Al₂GaN₃ (space group I-4m2)
functional: DFT-LDA
calculated smallest direct gap: 3.362 eV
experiment: Al2GaN3 (alloy, P63mc): band gap = 4.87 eV (film, optical transmittance and reflectance)

breithauptite (nickel monoantimonide)
functional: r²SCAN
resistivity from phonons at 300 K (in the basal plane): 7.742 μΩ cm
resistivity from phonons at 300 K (along c): 10.05 μΩ cm
electron-phonon coupling constant λ: 0.278
electrons' mean free path at 300 K: 12.85 nm

NaCl-type sodium hydride
functional: GGA-PBE
highest zone-centre vibration of the computed cell: 839.5 cm⁻¹
Poisson's ratio (Hill average): 0.175
longitudinal speed of sound in a polycrystal: 5.901 km/s
transverse speed of sound in a polycrystal: 3.702 km/s
elastic Debye temperature: 501.9 K

face-centered tetragonal indium metal
functional: GGA-PBEsol
volume: 25.6 Å³ per atom
experiment: volume = 26.14 Å³/atom (diffraction)

delafossite CuRhO2 (space group R-3m)
functional: r²SCAN
mean electron mass: 0.56 electron masses

RuCuNb2 (space group P4/mmm)
functional: GGA-PBEsol
bulk modulus: 210 GPa

fcc technetium
functional: r²SCAN
elastic Debye temperature: 487.3 K
experiment: Tc (A3, P63/mmc): Debye temperature = 411 K

zinc blende ZnS, under an applied pressure of 10 GPa
functional: rSCAN
calculated band gap: 3.20 eV
experiment: ZnS (zinc-blende, F-43m) at ambient pressure: band gap = 3.67 eV (298 K, direct, optical absorption)

YRbS₂ (space group R-3m)
functional: GGA-PBE
mean electron mass: 0.54 electron masses

Al2PAs (space group P3m1), +2.4% biaxial strain in the (11-20) plane, other dimensions held
functional: GGA-PBE
mean electron mass: 0.33 electron masses

hcp lutecium
functional: r²SCAN
density of states within about 0.2 eV of the Fermi level: 1.555 states/eV per atom
mean Fermi velocity: 3.215 10⁵ m/s

α-elemental tantalum
functional: GGA-PBEsol
bulk modulus: 210 GPa
experiment: bulk modulus = 196.3 GPa (bcc, polycrystal, 298 K)

hexagonal rhenium diboride, +1% strain along the [0001] axis, no transverse cell relaxation
functional: r²SCAN
resistivity from phonons at 300 K (in the basal plane): 13.32 μΩ cm
resistivity from phonons at 300 K (along c): 3.155 μΩ cm
electron-phonon coupling constant λ: 0.238
electrons' mean free path at 300 K: 16.67 nm

InGaN2 (space group R3m), +1% uniaxial strain along [0001]
functional: PBE+D3
remark: doubtful: the gap is so narrow that the bands may be crossed or inverted
calculated band gap: 0.08 eV
experiment: In0.5Ga0.5N (alloy, wurtzite, P63mc): band gap = 1.75 eV (film, 295 K, optical absorption)

cubic boron monoarsenide
functional: GFN1-xTB (tight binding)
volume: 13.1 Å³ per atom
experiment: volume = 13.63 Å³/atom (diffraction)

cubic boron nitride
functional: PET-MAD-S 1.6 (machine-learned potential)
mean lattice thermal conductivity at 300 K: 839.2 W/(m K)
mean lattice thermal conductivity at 300 K with a single isotope of each element: 1644 W/(m K)
experiment: thermal conductivity = 6 W/(cm K) (cubic, 300 K)

rock salt potassium fluoride
functional: r²SCAN+rVV10
calculated band gap: 6.92 eV
experiment: band gap = 10.7 eV (rocksalt)

hcp rhenium, (10-10)-plane biaxial strain: +1.5%
functional: LDA+SOC
density of states within about 0.2 eV of the Fermi level: 0.743 states/eV per atom

Ru₃Ta₂Ti (space group P4/mmm)
functional: GGA-PBEsol
volume: 15.0 Å³ per atom

Cu3Au-type Ir₃Zr
functional: optB88-vdW
calculated band gap: 0.00 eV

rock-salt NaCl (space group Fm-3m)
functional: GGA-PBE
shear modulus (Hill average): 14.29 GPa
Young's modulus (Hill average): 35.70 GPa
elastic constant C11: 47.49 GPa
elastic constant C12: 11.84 GPa
elastic constant C44: 12.32 GPa
experiment: shear modulus = 14.8 GPa (isotropic-solid value), Young's modulus = 38 GPa (cubic, 293 K, polycrystal average from single-crystal data), C11 = 49 GPa (NaCl structure, 298 K, adiabatic), C12 = 12.4 GPa (rock-salt, single crystal, 298 K), C44 = 12.75 GPa (halite, single crystal, 290 K)

zinc blende cadmium(II) telluride, (001)-plane biaxial strain: +1.5%
functional: Stillinger-Weber (force field)
energy relative to the unstrained cell: 2.915 meV/atom
mean in-plane stress, positive in tension: 0.903 GPa

L11 PtCu (space group R-3m), +3% biaxial strain in the (0001) plane
functional: r²SCAN
lowest optical phonon at the zone centre (negative if imaginary): 119.9 cm⁻¹

ScInAl2N4 (space group R3m)
functional: PET-OMat-S (machine-learned potential)
remark: without LO-TO splitting
top optical phonon: 693 cm⁻¹

bcc wolfram, (001)-plane biaxial strain: -3%
functional: r²SCAN
resistivity times mean free path, ρλ (in the basal plane): 7.763 10⁻¹⁶ Ω m²
resistivity times mean free path, ρλ (along c): 7.994 10⁻¹⁶ Ω m²
energy relative to the unstrained cell: 55.62 meV/atom
mean in-plane stress, positive in tension: -20.11 GPa

wurtzite aluminium nitride (space group P6₃mc), (0001)-plane biaxial strain: -0.5%
functional: r²SCAN
calculated band gap: 5.00 eV
experiment: unstrained AlN (wurtzite, P63mc): band gap = 6.2 eV (298 K)

ZnMgSSe (space group P3m1), under an applied pressure of 3 GPa
functional: MS2
mean electron mass: 0.20 electron masses

Zr₃RuN₄ (space group I4/mmm), same cell size and shape as HfZr₃N₄
functional: r²SCAN
calculated band gap: 0.00 eV

NaTaN2 (space group R-3m), -2.4% biaxial strain in the (11-20) plane, other dimensions held
functional: GGA-PBEsol
hole mass (harmonic mean over directions): 0.347 m_e
energy relative to the unstrained cell: 16.46 meV/atom
mean in-plane stress, positive in tension: -9.632 GPa

Zn₂SSe (space group P3m1), (0001)-plane biaxial strain: -1%
functional: PBE+D3(BJ)
volume: 20.7 Å³ per atom

cubic trilithium bismuthide (space group Fm-3m)
functional: GGA-PBEsol
remark: without LO-TO splitting
top optical phonon: 323 cm⁻¹

rock salt potassium hydride
functional: GW (G0W0 from PBE)
calculated smallest direct gap: 6.109 eV